DFT results

[PBE+U] tetragonal Fe2RbCsF8 in P4/nmm: a = 7.864 Å, unit-cell edge length c = 6.484 Å
[rev-vdW-DF2] Ge2BiSb3Te8 in Pm: a = 7.457 Å, unit-cell parameter b = 4.294 Å, unit-cell edge length c = 14.04 Å, calculated density = 6.534 g/cm3, average nearest-neighbour interatomic distance = 2.984 Å, ∠(a, c) of the conventional cell = 100.2 °
[GGA-PBEsol] Ni2In-type Rb2S in P63/mmc: a = 5.471 Å, unit-cell edge length c = 7.343 Å, calculated density = 3.541 g/cm3, average nearest-neighbour interatomic distance = 3.324 Å [measured: Rb2S (fluorite, Fm-3m): density 2.99 g/cm³ (X-ray)]
[GGA-PBE] cubic ZrO2: a = 5.116 Å, calculated density = 6.111 g/cm3, average nearest-neighbour interatomic distance = 2.215 Å [measured: a = 5.07 Å (fluorite), density 5.9 g/cm³ (cubic, stabilised with CaO)]
[GGA-PBE] monoclinic NiPtFe2 in P2/m, +1.5% equibiaxial strain in (001): a = 4.533 Å, unit-cell parameter b = 2.703 Å, unit-cell edge length c = 4.495 Å, calculated density = 11.64 g/cm3, average nearest-neighbour interatomic distance = 2.622 Å, min. Fe–1NN distance = 2.622 Å
[GGA-PBE] YPd3N2I2 in Cc, -1.5% biaxial strain in the (001) plane: a = 10.93 Å, unit-cell parameter b = 11.38 Å, unit-cell edge length c = 5.970 Å, calculated density = 6.283 g/cm3, average nearest-neighbour interatomic distance = 2.203 Å, min. Y–1NN distance = 2.243 Å
[PBE+D3(BJ)] trigonal Ga2In2Se3Te in P3m1, +1.5% equibiaxial strain in (0001): a = 4.025 Å, unit-cell edge length c = 16.43 Å, calculated density = 5.286 g/cm3, average nearest-neighbour interatomic distance = 2.617 Å, min. Te–1NN distance = 2.797 Å, longest Te bond length in the first coordination shell = 2.797 Å
[GGA-PBE] trigonal NbTi2N3 in P-3m1, uniaxially strained by +1.5% along [0001]: a = 3.019 Å, unit-cell edge length c = 7.636 Å, calculated density = 6.354 g/cm3, average nearest-neighbour interatomic distance = 2.140 Å, min. Ti–1NN distance = 2.122 Å, longest Ti bond length in the first coordination shell = 2.139 Å
[GGA-PBE] orthorhombic NbAlO4 in Cmmm, +2.4% equibiaxial strain in (010): a = 6.586 Å, unit-cell parameter b = 6.483 Å, unit-cell edge length c = 3.067 Å, calculated density = 4.663 g/cm3, average nearest-neighbour interatomic distance = 1.973 Å, min. O–1NN distance = 1.944 Å
[r2SCAN meta-GGA] orthorhombic SnCuAg2 in Pmm2: a = 4.622 Å, unit-cell parameter b = 6.010 Å, unit-cell edge length c = 4.995 Å, calculated density = 9.525 g/cm3, average nearest-neighbour interatomic distance = 2.839 Å, min. Cu–1NN distance = 2.836 Å
[GGA-PBE] rhombohedral HgFe4Mn2Ge in R-3m (remark: not the ground state): a = 4.154 Å, mean radius of the first coordination shell around the iron site = 2.675 Å
[GGA-PBE] trigonal Cd3S2Se in P3m1, -1.5% equibiaxial strain in (0001): a = 4.185 Å, unit-cell edge length c = 21.05 Å, calculated density = 4.995 g/cm3, average nearest-neighbour interatomic distance = 2.577 Å, min. Cd–1NN distance = 2.554 Å, longest Cd bond length in the first coordination shell = 2.672 Å
[GGA-PBEsol] trigonal Sr3GeS in P3m1: a = 4.850 Å, unit-cell edge length c = 8.329 Å, calculated density = 3.597 g/cm3, average nearest-neighbour interatomic distance = 3.021 Å, min. S–1NN distance = 2.978 Å, longest S bond length in the first coordination shell = 3.079 Å
[GGA-PBEsol] orthorhombic GaNi2As in Pmc2_1, +1% equibiaxial strain in (001): a = 3.555 Å, unit-cell parameter b = 5.737 Å, unit-cell edge length c = 5.231 Å, calculated density = 8.156 g/cm3, average nearest-neighbour interatomic distance = 2.334 Å, min. Ga–1NN distance = 2.368 Å
[r2SCAN meta-GGA] 19H-SiC in P3m1, +1.5% biaxial strain in the (0001) plane: a = 3.123 Å, unit-cell edge length c = 47.72 Å, calculated density = 3.138 g/cm3, average nearest-neighbour interatomic distance = 1.893 Å, min. C–1NN distance = 1.890 Å, longest C bond length in the first coordination shell = 1.908 Å [measured: unstrained SiC (2H, P63mc): density 3.2187 g/cm³ (298 K, from lattice parameters); unstrained SiC (α, 19-layer, P3m1): a = 3.073, c = 47.75 Å]
[GGA-PBE] trigonal Sn4Ge2SeTe5 in P3m1, +1.5% equibiaxial strain in (0001): a = 4.434 Å, unit-cell edge length c = 21.80 Å, calculated density = 5.981 g/cm3, average nearest-neighbour interatomic distance = 2.997 Å, min. Sn–1NN distance = 2.920 Å, longest Sn bond length in the first coordination shell = 3.369 Å
[GGA-PBEsol] trigonal NbTaCN in P3m1, P = 5 GPa: a = 2.993 Å, unit-cell edge length c = 5.417 Å, calculated density = 11.85 g/cm3, average nearest-neighbour interatomic distance = 2.187 Å, min. C–1NN distance = 2.180 Å, longest C bond length in the first coordination shell = 2.180 Å
[GGA-PBE] orthorhombic La4N2S3 in Pnnm: a = 6.805 Å, unit-cell parameter b = 15.59 Å, unit-cell edge length c = 4.082 Å, calculated density = 5.213 g/cm3, average nearest-neighbour interatomic distance = 2.576 Å [measured: a = 6.42, b = 15.814, c = 4.099 Å (single crystal, single-crystal X-ray diffraction, on the paper's own axes)]
[GGA-PBE] hexagonal CoV4Zr6Hf3 in P6_3/mmc: a = 8.774 Å, unit-cell edge length c = 8.100 Å
[GGA-PBEsol] BiI3, sheet: a = 7.576 Å, average nearest-neighbour interatomic distance = 3.072 Å, z_max − z_min of the atomic positions = 3.604 Å
[GGA-PBE] Y3Pd4FeSn5 in C2/m: a = 17.59 Å, unit-cell parameter b = 4.457 Å, unit-cell edge length c = 14.26 Å, ∠(a, c) of the conventional cell = 100.6 °
[GGA-PBE] cubic Co in Fm-3m: a = 3.514 Å, calculated density = 9.020 g/cm3, average nearest-neighbour interatomic distance = 2.485 Å, min. Co–1NN distance = 2.485 Å, longest Co bond length in the first coordination shell = 2.485 Å [measured: a = 3.55 Å (fcc (β), 293 K), density 8.8 g/cm³ (fcc, 298 K)]
[PBE+U] orthorhombic VBiMg2O6 in Cmcm: a = 8.007 Å, unit-cell parameter b = 12.55 Å, unit-cell edge length c = 5.517 Å
[DFT-LDA] trigonal MoC in P3m1, +1.5% equibiaxial strain in (0001): a = 3.558 Å, unit-cell edge length c = 21.24 Å, calculated density = 7.701 g/cm3, average nearest-neighbour interatomic distance = 2.051 Å, min. C–1NN distance = 2.033 Å, longest C bond length in the first coordination shell = 2.181 Å [measured: unstrained MoC (hexagonal close-packed): density 8.88 g/cm³ (theoretical density)]
[PBE+D3(BJ)] trigonal AlGaB2N4 in P3m1, P = 4 GPa: a = 2.598 Å, unit-cell edge length c = 12.96 Å, calculated density = 3.823 g/cm3, average nearest-neighbour interatomic distance = 1.740 Å, min. N–1NN distance = 1.500 Å, longest N bond length in the first coordination shell = 2.094 Å
[r2SCAN meta-GGA] orthorhombic Hf3Si3N8 in Imm2: a = 5.705 Å, unit-cell parameter b = 6.168 Å, unit-cell edge length c = 8.842 Å, calculated density = 7.811 g/cm3, average nearest-neighbour interatomic distance = 1.866 Å
[GGA-PBEsol] rhombohedral Al8AsP3Sb4 in R3m, uniaxially strained by +1% along [11-20]: a = 8.253 Å, unit-cell edge length c = 20.29 Å, calculated density = 3.602 g/cm3, average nearest-neighbour interatomic distance = 2.462 Å, min. P–1NN distance = 2.381 Å, longest P bond length in the first coordination shell = 2.490 Å
[GGA-PBEsol] monoclinic Ni2PdPtSi4 in Pm, -0.8% equibiaxial strain in (001): a = 5.314 Å, unit-cell parameter b = 3.409 Å, unit-cell edge length c = 5.849 Å, calculated density = 8.325 g/cm3, average nearest-neighbour interatomic distance = 2.335 Å, min. Ni–1NN distance = 2.334 Å
[r2SCAN meta-GGA] orthorhombic SnSi11 in C222, +1.5% equibiaxial strain in (001): a = 2.757 Å, unit-cell parameter b = 6.960 Å, unit-cell edge length c = 20.79 Å, calculated density = 3.559 g/cm3, average nearest-neighbour interatomic distance = 2.509 Å, min. Sn–1NN distance = 2.757 Å
[GGA-PBE] rhombohedral Ni2Co3Si10 in R-3m: a = 3.798 Å, unit-cell edge length c = 46.72 Å, calculated density = 4.908 g/cm3, average nearest-neighbour interatomic distance = 2.300 Å, min. Co–1NN distance = 2.262 Å, longest Co bond length in the first coordination shell = 2.344 Å
[rev-vdW-DF2] Mo2Se3Te in P3m1, -0.8% biaxial strain in the (0001) plane: a = 3.334 Å, unit-cell edge length c = 13.32 Å, calculated density = 7.207 g/cm3, average nearest-neighbour interatomic distance = 2.570 Å, min. Mo–1NN distance = 2.536 Å, longest Mo bond length in the first coordination shell = 2.711 Å
[rev-vdW-DF2] rhombohedral V2Se2Te in R3m: a = 3.601 Å, unit-cell edge length c = 28.22 Å, calculated density = 6.090 g/cm3, average nearest-neighbour interatomic distance = 2.574 Å